formula, symmetry, system, experiment, theory, result
MnRbSb, P4/nmm, in the RbMnBi lattice, -, rev-vdW-DF2+SOC, calculated minimum direct band gap 0.687 eV
beta-BeO, -, -, BeO (P63mc): band gap 10.6 eV, LDA, calculated minimum direct band gap 7.204 eV
Ba2MgP2, Cmc21, -, -, HLE17, calculated minimum direct band gap 1.749 eV
BaAsP2, P-1, -, -, GW (G0W0@r2SCAN), calculated minimum direct band gap 1.561 eV
Sc3AlSe3S3, R3, -, -, HSE06, calculated minimum direct band gap 2.674 eV
C5H6N2O4, P-1, "biaxially strained by +3% in the (010) plane, cell otherwise fixed", -, HSE06+D3, calculated minimum direct band gap 5.035 eV
C18H14O2S2, P-1, -, -, HISS, calculated minimum direct band gap 1.797 eV; reciprocal of the direction-averaged inverse hole effective mass 1.514 m_e
cyclododecasulfur (S), -, "biaxially strained by +3% in the (001) plane, cell otherwise fixed", -, HSE06+D3(BJ), calculated minimum direct band gap 3.508 eV
SiO2, P212121, +1% biaxial strain in the (010) plane, "unstrained SiO2 (P42/mnm): optical gap 8.75 eV (single crystal, 290 K, optical absorption threshold)", r²SCAN, calculated minimum direct band gap 6.294 eV
Zr27O49, P3m1, under biaxial strain of -0.8% in the (11-20) plane, -, HSE06, calculated minimum direct band gap 0.770 eV
ZrSe3, P21/m, "biaxially strained by +3% in the (001) plane, cell otherwise fixed", -, HSE03, calculated minimum direct band gap 1.396 eV
lime (CaO), -, -2.4% strain applied along the [110] axis, "unstrained CaO (NaCl type, Fm-3m): smallest direct gap 6.88 eV (single crystal, 2 K, direct gap at X point)", WC, calculated minimum direct band gap 3.862 eV